GGA-PBEsol run on lanthanum orthoniobate (LaNbO4) [I4_1/a], (001)-oriented surface, 8.8 Å film finished: calculated smallest direct gap = 3.878 eV; vs experiment: LaNbO4 (C2/c): optical gap 4.35 eV (from a fit that allows for excitons, at an unstated temperature, by diffuse reflectance, on a powder)